Computed values

With HSE06 hybrid DFT, we obtain for the (112̄0) AlAuSr₂ surface [R3m] (film thickness 9.0 Å) (remark: doubtful: it includes the strain energy of another functional's geometry) a surface energy γ of 0.63 J/m^2.
With MACE-MPA-0 (machine-learned potential), we obtain for iridium monosilicide [P2₁/c] a formation enthalpy of -0.64 eV/atom. Experiment gives IrSi (Pnma) a formation enthalpy of -128.8 kJ/mol (powder, high-temperature direct synthesis calorimetry).
Calculations on a neutral Cd-on-Zn antisite defect (CdZn) in ZnCd₂MgO₄ [P2/m] (32 atoms per supercell) with r2SCAN meta-GGA yield a calculated largest energy gap near the Fermi level of 0.904 eV and a calculated energy of the lowest unoccupied state relative to the highest occupied state of 0.904 eV.
Calculations on a P atom occupying a S lattice site (PS) (next to 1 Mo and 2 Ti) in Mo₂TiS₃Se₃ [Cm] (1 out of 9) with DFT-LDA (remark: doubtful: a missing or small moment may come from starting with too little spin, or none) yield a calculated energy of the lowest unoccupied state relative to the highest occupied state of 0.000 eV.
With PET-OMat-S (machine-learned potential), we obtain for the (100) Cu₅Pt₄ surface [I4/mmm] (film thickness 3.9 Å) a surface energy γ of 1.88 J/m^2.
Calculations on Al₁₉MgMo₄ [P1] (two dopants in close proximity) with EAM (force field) yield a defect pairing energy (negative when pairing is favourable) of -0.034 eV.
With HSE06 hybrid DFT, we obtain for the (010) surface of KNaC2 [Pnma] (5.4 Å film) a surface energy γ of 0.37 J/m^2.
Calculations on Cd substituting for Pt in L10 NiPt [P4/mmm] (6.25% Cd) with r2SCAN meta-GGA yield a D(E) averaged from about 0.4 eV below to about 0.4 eV above E_F of 1.069 states/eV per atom.
Calculations on Mg substituting for W in CaWO4 [I41/a] (1 in 8) with r2SCAN+D3(BJ) yield a total spin magnetic moment of the cell of 4 Bohr magnetons and a maximum atom-resolved spin moment of 0.803 Bohr magnetons.
With vdW-DF2, we obtain for a neutral Se vacancy (VSe) in MnCd₄Se₄Te [I4̄] (30 atoms per supercell) a total spin magnetic moment of the cell of 15 Bohr magnetons and a maximum atom-resolved spin moment of 4.227 Bohr magnetons.
With r2SCAN+SOC, we obtain for CuPdLaCa [F4̄3m] a D(E) averaged from about 0.4 eV below to about 0.4 eV above E_F of 0.613 states/eV per atom.
With BEEF-vdW, we obtain for a neutral Se vacancy (site 2 of 4) in SnPt2S2Se4 [Cm] (36-atom cell, from the pure elements) (remark: doubtful: it includes the strain energy of another functional's geometry) a formation energy of 1.56 eV.
With HSE06 hybrid DFT, we obtain for the (100) surface of TiIn3 [I4/mmm] (6.2 Å film) a vacuum work function of 4.11 eV.
Calculations on a two-dimensional crystal of YLiI₄ [P2/m] (number of layers: 1) with r2SCAN+D3(BJ) yield a calculated VBM–CBM gap of 2.68 eV.
With r2SCAN meta-GGA, we obtain for Pd substituting for Pt in PtS [P42/mmc] (1 in 16) a lattice parameter a of 3.495 Å, a length of lattice vector c of 6.116 Å, an average bond length at the dopant site (4 nearest neighbors) of 2.333 Å and a change in average atomic volume of 0.064 %.
With GGA-PBEsol, we obtain for the (100) In₂PAs surface [Pmn2₁] (film thickness 4.2 Å) a surface energy γ of 0.52 J/m^2.
Calculations on a neutral Ta vacancy (VTa) (site 2 of 3) in Mo₈WTa₃ [P1] (supercell size: 24 atoms, reference: pure elements) with r2SCAN+SOC (remark: doubtful: it includes the strain energy of another functional's geometry) yield a formation energy of 4.37 eV.
Calculations on Bi substituting for Sb in NpSb [Fm-3m] (1 in 16) with GGA-PBEsol yield a lattice parameter a of 6.129 Å, an average bond length at the dopant site (6 nearest neighbors) of 3.098 Å and a change in average atomic volume of 0.509 %.
Calculations on the (010) YAsS surface [Pnma] (film thickness 7.5 Å) with SCAN+rVV10 yield an electron affinity χ of 4.46 eV.
Calculations on Al₅InSb₅As [Pm] with r2SCAN meta-GGA yield a mass density of 4.412 g/cm3, an average nearest-neighbour interatomic distance of 2.616 Å, a lattice parameter a of 7.547 Å, a unit-cell parameter b of 4.368 Å, a length of lattice vector c of 10.66 Å and a conventional-cell β of 90.08 degrees.
With DFT-LDA, we obtain for the (112̄0) WCoP₂ surface [P6₃/mmc] (film thickness 6.5 Å) a vacuum work function of 5.06 eV.
Calculations on a neutral Sb vacancy (VSb) in Ga₅As₃Sb₂ [Cm] (supercell size: 30 atoms, reference: pure elements) with GGA-PBEsol (remark: doubtful) yield a formation energy of 2.57 eV.
Calculations on the (100) sodium chromate surface [I4̄2m] (film thickness 13.8 Å) with DFT-LDA (remark: doubtful: it includes the strain energy of another functional's geometry) yield a surface energy γ of 0.31 J/m^2.
With r2SCAN+D3(BJ), we obtain for a two-dimensional crystal of SnTiHf₂S₈ [C2/m] (2 layers thick) an energy of cleavage of 0.35 J/m^2.